First-principles data

[r2SCAN+D3(BJ)] Al₃PdHf₂ in R3̄m, #166: density of states N(E) averaged over approximately E_F ± 0.2 eV = 0.735 states/eV per atom
[DFT-r2SCAN] AlLa₂Ge in Amm2, #38: density of states N(E) averaged over approximately E_F ± 0.2 eV = 0.881 states/eV per atom, mean Fermi velocity ⟨v_F⟩ = 2.528 10⁵ m/s
[DFT-HSE06] Cr3MnAl2 in P4mm: density of states N(E) averaged over approximately E_F ± 0.2 eV = 0.438 states/eV per atom
[DFT (LDA)] BaSrZn in P4/mmm, on the lattice of BaCaZn: density of states N(E) averaged over approximately E_F ± 0.2 eV = 0.863 states/eV per atom
[DFT-HSE06] TaW₂B₂ in P4/mbm, #127: density of states N(E) averaged over approximately E_F ± 0.2 eV = 0.366 states/eV per atom
[DFT-r2SCAN] CrCaF₆ in R3̄m, #166, with the lattice vectors of SrCrF₆ (remark: doubtful: the run may have ended in a false, metastable or unconverged electronic or spin state): density of states N(E) averaged over approximately E_F ± 0.2 eV = 0.591 states/eV per atom
[LDA+SOC] Rh₂InSi in P4/mmm, #123: density of states N(E) averaged over approximately E_F ± 0.2 eV = 0.334 states/eV per atom, mean Fermi velocity ⟨v_F⟩ = 5.380 10⁵ m/s
[HISS+SOC] La2GaNiB2N2 in P-4m2: density of states N(E) averaged over approximately E_F ± 0.2 eV = 0.237 states/eV per atom
[WC] TiZrSi in P4/nmm, #129: density of states N(E) averaged over approximately E_F ± 0.2 eV = 0.853 states/eV per atom
[DFT-r2SCAN] Ru₂NbZr in P4/mmm, #123: density of states N(E) averaged over approximately E_F ± 0.2 eV = 0.868 states/eV per atom, mean Fermi velocity ⟨v_F⟩ = 3.055 10⁵ m/s
[DFT-r2SCAN] Zn₂AgLa in R3̄m, #166: density of states N(E) averaged over approximately E_F ± 0.2 eV = 0.883 states/eV per atom, mean Fermi velocity ⟨v_F⟩ = 4.134 10⁵ m/s, orientationally averaged unscreened plasma frequency = 4.692 eV, Drude ħω_p (ab-plane component) = 5.207 eV, ħω_p,c = 3.436 eV, product of resistivity and electron mean free path, averaged over directions = 12.60 10⁻¹⁶ Ω m²
[v2-sregTM] Pd₂ZrIn in P4/mmm, #123: density of states N(E) averaged over approximately E_F ± 0.2 eV = 0.600 states/eV per atom, mean Fermi velocity ⟨v_F⟩ = 3.768 10⁵ m/s
[DFT-HSE06] LiPtTi₄ in P4/mmm, #123: density of states N(E) averaged over approximately E_F ± 0.2 eV = 0.417 states/eV per atom
[DFT-r2SCAN] Rh in R3̄m, #166: density of states N(E) averaged over approximately E_F ± 0.2 eV = 1.475 states/eV per atom, mean Fermi velocity ⟨v_F⟩ = 4.118 10⁵ m/s, orientationally averaged unscreened plasma frequency = 8.106 eV, Drude ħω_p (ab-plane component) = 8.237 eV, ħω_p,c = 7.839 eV, product of resistivity and electron mean free path, averaged over directions = 4.119 10⁻¹⁶ Ω m²; vs experiment: Rh (Fm-3m): plasma energy = 5.19 eV (from infrared Drude fit, optical), plasma energy = 4.16 eV (from infrared Drude fit, optical), product of resistivity and mean free path = 4.5 10⁻¹⁶ Ω m² (film, by Fuchs' model, Fuchs-Sondheimer fit of resistivity against thickness)
[PBEsol+SOC] ScGd₃O in Pm3̄m, #221, under 1.5 GPa (remark: not the ground state): density of states N(E) averaged over approximately E_F ± 0.2 eV = 1.011 states/eV per atom, maximum local spin moment = 6.812 μB, magnitude of the largest atomic orbital magnetic moment = 0.053 μB
[DFT-r2SCAN] PtAu2 in P-3m1: density of states N(E) averaged over approximately E_F ± 0.2 eV = 0.389 states/eV per atom, mean Fermi velocity ⟨v_F⟩ = 8.705 10⁵ m/s